When Ta7Te4Se9 (P1, no. 1) is calculated with r²SCAN+rVV10, the theoretical band gap Eg is 0.00 eV. When Bi7Cu8Au(P2Se6)8 (C2, no. 5) is calculated with HSE06+D3, the theoretical band gap Eg is 0.85 eV. When Ba2BiAlS5 (Pnma, no. 62) (start: r²SCAN) is calculated with GW (G0W0 from r²SCAN), the theoretical band gap Eg is 3.84 eV. We ran r²SCAN on CrPt4Ga2 (Pnma) and found that its theoretical band gap Eg is 0.00 eV. We ran HSE on KLaSiO4 (Pnma) and found that its theoretical band gap Eg is 5.45 eV. We ran HSE on scandium oxyiodide (ScOI) (P4/m, no. 83) and found that its theoretical band gap Eg is 3.39 eV. Measurements on BaSnS2 (P21/c) find a band gap of 2.4 eV (monoclinic). When BaSnS2 (P21/c, no. 14) is calculated with HSE06+D3, the theoretical band gap Eg is 2.09 eV. We ran G0W0 with spin-orbit coupling on SrPbCdF6 (P-3m1, no. 164) and found that its theoretical band gap Eg is 5.87 eV. We ran HSE on Zn3Al2S6 (C2, no. 5) and found that its theoretical band gap Eg is 3.89 eV. When CsNaLiAlO3 (Ama2, no. 40) is calculated with PBE0, the theoretical band gap Eg is 5.77 eV. When TbIrSe3 (Pnma) is calculated with HSE (remark: 4f levels left out), the theoretical band gap Eg is 1.28 eV. When La7SbO12 (R-3, no. 148) is calculated with HSE, the theoretical band gap Eg is 3.43 eV. When GdSn22SbO48 (Cm) is calculated with HSE, the theoretical band gap Eg is 2.78 eV. In the lab, LaSF (P4/nmm) shows a band gap of 2.8 eV (optical absorption edge). When LaSF (P4/nmm) is calculated with HSE, the theoretical band gap Eg is 2.41 eV. When BaI2 (Pnnm) is calculated with HSE, the theoretical band gap Eg is 4.97 eV. When ScNiAs (Pnma) is calculated with r²SCANh, the theoretical band gap Eg is 0.00 eV.